{"compound": "monoclinic In2Se3S2", "space_group": "No. 8", "method": "DFT (r2SCAN)", "calculated smallest direct gap [eV]": 1.992}
{"compound": "monoclinic Zn2Si2Bi3Sb", "space_group": "No. 5", "method": "DFT (r2SCAN)", "lowest optical phonon at the zone centre (negative if imaginary) [cm⁻¹]": 40.89}
{"compound": "trigonal Y2O", "space_group": "No. 164", "method": "SCAN+rVV10", "volume [Å³/atom]": 20.4}
{"compound": "Ba2MgS2Br2", "space_group": "I4/mmm", "system": "+2.4% biaxial strain in the (001) plane", "method": "r2SCAN+D4", "calculated band gap [eV]": 3.14}
{"compound": "NiCuAl", "space_group": "Imma", "system": "at 1.5 GPa", "method": "r2SCAN-L", "calculated band gap [eV]": 0.00}
{"compound": "delafossite AgAlO2", "space_group": "No. 166", "method": "RPA@r2SCAN", "formation energy [eV/atom]": -2.21}
{"compound": "monoclinic V3Co7", "space_group": "No. 12", "system": "(100) biaxial strain, ε_∥ = +1%, ε_⊥ = 0", "method": "PET-OMAD-S (machine-learned potential)", "energy relative to the unstrained cell [meV/atom]": 3.771, "mean in-plane stress, positive in tension [GPa]": 5.627}
{"compound": "CaMgSn2O6", "space_group": "Pmn21", "method": "DFT (r2SCAN)", "formation energy [eV/atom]": -2.38}
{"compound": "MgCd3Se3Te", "space_group": "Pmm2", "system": "+0.5% biaxial strain in the (001) plane", "method": "SOGGA", "volume [Å³/atom]": 23.0}
{"compound": "CF4 phase II", "system": "under 3 GPa", "method": "rVV10", "volume [Å³/atom]": 10.6, "measured": "CF4 (C2/c) at ambient pressure: volume 13.32 Å³/atom (diffraction)"}
{"compound": "tetragonal TiMn2Fe5", "space_group": "No. 139", "system": "under 2.5 GPa", "method": "DFT (PBEsol)", "remark": "doubtful", "density of states within about 0.2 eV of the Fermi level [states/eV per atom]": 1.084, "spin polarisation near the Fermi level [%]": -15.13, "largest spin moment on one atom [μB]": 1.336, "magnetocrystalline anisotropy (positive for an easy axis) [meV/atom]": 0.078, "magnetocrystalline anisotropy per volume (positive for an easy axis) [MJ/m³]": 1.160, "orbital moment of the most magnetic element [μB]": 0.041}
{"compound": "MnFe3Co3", "space_group": "Fmm2", "system": "+2.4% uniaxial strain along [010]", "method": "DFT (PBEsol)", "density of states within about 0.2 eV of the Fermi level [states/eV per atom]": 1.137, "spin polarisation near the Fermi level [%]": -19.58, "largest spin moment on one atom [μB]": 2.603, "energy relative to the unstrained cell [meV/atom]": 5.365, "uniaxial stress, positive in tension [GPa]": 6.947}
{"compound": "SrCu3O4", "space_group": "Cmmm", "method": "hybrid DFT (HSE06)", "remark": "doubtful", "largest spin moment on one atom [μB]": 0.651}
{"compound": "rhombohedral TiZrSnS6", "space_group": "No. 148", "system": "R-3 ordering, 100% unlike pairs", "method": "rev-vdW-DF2", "formation energy [eV/atom]": -1.16}
{"compound": "tetragonal V3As2", "space_group": "No. 83", "system": "(110) in-plane biaxial strain of -4.5%", "method": "CHGNet 0.3.0 (machine-learned potential)", "volume [Å³/atom]": 14.3, "measured": "unstrained V3As2 (P4/m): volume 14.78 Å³/atom (diffraction)"}
{"compound": "tetragonal MnAgIn2Te4", "space_group": "No. 121", "method": "HSE12s", "magnetic moment [μB/atom]": 0.58}